Ge₂SiN₄ in Cc, monoclinic, under 16 GPa / mBJ / computed bandgap: 4.4 eV
GeSi₇ in Pmm2, orthorhombic, under 2 GPa / DFT-PBEsol / a: 3.839 Å / unit-cell edge length b: 7.677 Å / cell length c: 5.410 Å / density ρ: 2.803 g/cm^3 / nearest-neighbor distance averaged over all atoms: 2.341 Å / d_min(Ge–first shell): 2.371 Å
Zn₂SSe in P3m1, trigonal, +1% biaxial strain in (0001), no Poisson relaxation / PBE+U / harmonic average of the effective mass of holes over crystal directions: 0.357 m₀ / E(ε) − E(0): 1.908 meV atom⁻¹ / direction-averaged in-plane stress σ_ip (positive for tension): 1.432 GPa
diamond cubic silicon / vdW-DF2 / VRH shear modulus G: 60.97 GPa / E_VRH: 143.3 GPa / elastic stiffness constant C11: 136.0 GPa / elastic stiffness constant C44: 72.79 GPa / Hill-averaged Poisson ratio: 0.175 [measured: shear modulus = 66.2 GPa, Young's modulus = 169 GPa (diamond, 298 K, in the (111) plane), C11 = 166 GPa (cubic, single crystal, 298 K), C44 = 80 GPa (cubic), Poisson's ratio = 0.27 (single crystal, in (100) plane)]
B₂NSb in P-6m2, hexagonal / rev-vdW-DF2 / density ρ: 4.161 g/cm^3 / nearest-neighbor distance averaged over all atoms: 1.944 Å / a: 3.367 Å / ⟨d_NN⟩ (Sb site, 3-fold coordination): 1.944 Å
KBiSn₂O₆ in P4/mmm, tetragonal / HSE06@PBE / computed direct band gap: 4.347 eV
6R-calcium disilicide, initial symmetry R-3m, configuration 2 / DFT (r2SCAN) / volume: 22 Å³ per atom [measured: CaSi2 (P-3m1): volume = 22.25 Å³/atom (diffraction)]
RuFe₆ in C2/m, monoclinic / DFT (r2SCAN) / magnetic moment per atom: 2.3 Bohr magnetons per atom
Ga2Al3BP6 in P3m1 / PBE0@PBE / computed direct band gap: 2.089 eV
WOS in Cmmm, orthorhombic / DFT-PBE / volume: 15 Å³ per atom
ferrous selenide in P6₃mc, hexagonal / DFT (r2SCAN) (remark: not the ground state) / magnetic moment per atom: 2.0 Bohr magnetons per atom
TiTa2Nb2Ru5 in P4/mmm, at 5 GPa / DFT-PBE / density of states within about 0.2 eV of the Fermi energy: 0.910 states/eV per atom